Simulation summary

SrGaGeH (space group P3m1) by HSE06 => volume 19.2 Å³/atom
magnesium niobate (MgNb2O6) (space group P-3) by r2SCAN => volume 11.7 Å³/atom; vs expt.: MgNb2O6 (Pbcn): volume = 11.31 Å³/atom (diffraction)
Mg2ZnPN (space group P4/mmm) by HSE06 => volume 14.0 Å³/atom
PbMo2O6 (space group Fm-3m) by PBEsol => volume 13.0 Å³/atom